First-principles data

Formula, Space group, System, measured, Method, Remark, ω_max(Γ) [1/cm]
cubic NbN, -, at p = 9 GPa, -, PBEsol, without LO-TO splitting, 437
rhombohedral MgCdTe2, "R3m, rhombohedral", "biaxially strained by +1.5% in the (0001) plane, cell otherwise fixed", -, PBEsol, without LO-TO splitting, 240
monoclinic In8Te2Se3S3, "Pm, monoclinic", -, -, PET-MAD-S 1.6+D3(BJ) (machine-learned potential), without LO-TO splitting, 292
tetragonal RbTlO, "P4/nmm, tetragonal", -, -, revPBE+D3(BJ), doubtful: it relaxed to a cell whose proportions differ from the given one's by over 8%; without LO-TO splitting, 506
Ti3InN, Pm-3m, +1.5% uniaxial strain along [110], -, vdW-DF-cx, without LO-TO splitting, 618
trigonal GeSi2, "P3m1, trigonal", ε_biax = -1.6% in the (11-20) plane, -, PBEsol, without LO-TO splitting, 500
tetragonal Cu3Se2, "P4mm, tetragonal", -, -, PET-OMAD-S (machine-learned potential), without LO-TO splitting, 232
ScYAl2O6, I-42m, -, -, MACE-MPA-0 (machine-learned potential), without LO-TO splitting, 795
rhombohedral NaLuO2, "R-3m, rhombohedral", -, -, PET-MAD-S 1.6+D3(BJ) (machine-learned potential), without LO-TO splitting, 486
orthorhombic FeSe2, -, -, -, PBE, without LO-TO splitting, 306
tetragonal PbTiO3, -, ε_biax = -1.6% in the (001) plane, "unstrained PbTiO3 (tetragonal, P4mm): highest zone-centre phonon = 794 cm⁻¹ (single crystal, A1(LO3) mode, Raman)", PBE, doubtful: it relaxed to a cell whose proportions differ from the given one's by over 8%; without LO-TO splitting, 759
tetragonal CoZrP2, "P4/nmm, tetragonal", under uniaxial strain of +3% in the [001] direction, -, MACE-MPA-0 (machine-learned potential), without LO-TO splitting, 359
L10 NiCu, "P4/mmm, tetragonal", ε_biax = -2.4% in the (001) plane, -, PBE, without LO-TO splitting, 274
4H-Au, "P63/mmc, hexagonal", -, -, PBE, without LO-TO splitting, 131
fluorite-type CoSi2, Fm-3m, -, -, PBE, without LO-TO splitting, 330
TaNbN2, P-6m2, -, -, PBEsol, without LO-TO splitting, 618
tetragonal Li2Ca2AsSb, "P4mm, tetragonal", -, -, PET-OMat-S (machine-learned potential), without LO-TO splitting, 347
trigonal YLuO3, "P3m1, trigonal", -, -, SevenNet-l3i5+D3(BJ) (machine-learned potential), without LO-TO splitting, 513
rhombohedral RbKSn2O3, "R-3m, rhombohedral", ε_biax = -1% in the (0001) plane, -, SevenNet-0+D3(BJ) (machine-learned potential), without LO-TO splitting, 627
Al3PAs2, Imm2, at 3 GPa, -, PBEsol, without LO-TO splitting, 438
hexagonal LiIO3, "P63, hexagonal", "biaxially strained by +2% in the (0001) plane, cell otherwise fixed", "unstrained LiIO3 (P63): highest zone-centre phonon = 848 cm⁻¹ (single crystal, E1 polar mode, Raman)", PBE, without LO-TO splitting, 765
trigonal SiGe7, "P3m1, trigonal", under uniaxial strain of -3% in the [0001] direction, -, GFN1-xTB (tight binding), without LO-TO splitting, 331
zircon-type LuPO4, I41/amd, -, "highest zone-centre phonon = 1069 cm⁻¹ (single crystal, polarized micro-Raman at room temperature)", r²SCAN, without LO-TO splitting, 1068
cubic Co2P, "Fm-3m, cubic", cell parameters taken from Rh2P, -, MACE-MPA-0 (machine-learned potential), without LO-TO splitting, 244
orthorhombic CdAl2O4, "Pnma, orthorhombic", -, -, MACE-MPA-0 (machine-learned potential), without LO-TO splitting, 811
orthorhombic HfZr2SiO8, "Amm2, orthorhombic", -, -, MACE-MPA-0 (machine-learned potential), without LO-TO splitting, 824
hexagonal TaPbSe2, "P-6m2, hexagonal", -, -, SevenNet-0 (machine-learned potential), without LO-TO splitting, 238
Sr2CaO3, P-3m1, -2.4% biaxial strain in the (0001) plane, -, revPBE+D3, without LO-TO splitting, 493
orthorhombic EuZnSn, "Immm, orthorhombic", -, -, MACE-MPA-0 (machine-learned potential), without LO-TO splitting, 163
monoclinic Ba2SnGeF12, "C2/m, monoclinic", -, -, PET-MAD-S 1.6 (machine-learned potential), without LO-TO splitting, 636
trigonal InAl2BP4, "P3m1, trigonal", under uniaxial strain of +1.5% in the [0001] direction, -, r²SCAN, without LO-TO splitting, 680
SnCdSSe, -, two-dimensional structure, -, PET-MAD-S 1.6 (machine-learned potential), doubtful: it relaxed to a cell whose proportions differ from the given one's by over 8%; without LO-TO splitting, 279